Simulation summary

- vanadium monoxide (VO) (R-3m), initial structure: C2/m: r2SCAN ρ 6.381 g/cm^3, mean NN distance 2.097 Å, a 2.646 Å, minimum distance from V to any other atom 2.097 Å [expt.: VO (rock-salt, Fm-3m): density 5.758 g/cm³ (287 K)]
- GeSe (I4/mmm): r²SCAN+rVV10 ρ 5.757 g/cm^3, mean NN distance 2.796 Å, a 3.955 Å, c 5.592 Å, average of the 6 shortest interatomic distances from the Se site 2.796 Å [expt.: GeSe (Pnma): density 5.6 g/cm³]
- ordered In0.5Al0.5Se (R-3m): r2SCAN ρ 5.282 g/cm^3, mean NN distance 2.755 Å, a 3.750 Å, average of the 3 shortest interatomic distances from the Se site 2.580 Å
- Rb2PdNiH6 (P-3m1): r2SCAN ρ 3.787 g/cm^3, mean NN distance 1.903 Å, a 5.892 Å, c 4.989 Å, average of the 18 shortest interatomic distances from the Rb site 3.315 Å
- KCd2Hg2As3 (R-3m): r2SCAN ρ 6.827 g/cm^3, mean NN distance 2.777 Å, a 4.513 Å, c 36.81 Å, average of the 3 shortest interatomic distances from the Hg site 2.626 Å
- LiAsO2 (P21/m): HSE06+D3 ρ 3.601 g/cm^3, mean NN distance 1.795 Å, a 5.246 Å, cell length b 2.873 Å, c 7.107 Å, conventional unit cell angle β 101.5 deg
- Mn2PdIn (F-43m): PBEsol ρ 9.021 g/cm^3, mean NN distance 2.705 Å, a 6.247 Å, average of the 8 shortest interatomic distances from the Pd site 2.705 Å [expt.: a = 6.399 Å (polycrystal, 295 K, X-ray diffraction)]
- Zr6CoSe2 (P-62m): r2SCAN ρ 7.292 g/cm^3, mean NN distance 2.737 Å, a 7.493 Å, c 3.579 Å, average of the 6 shortest interatomic distances from the Co site 2.561 Å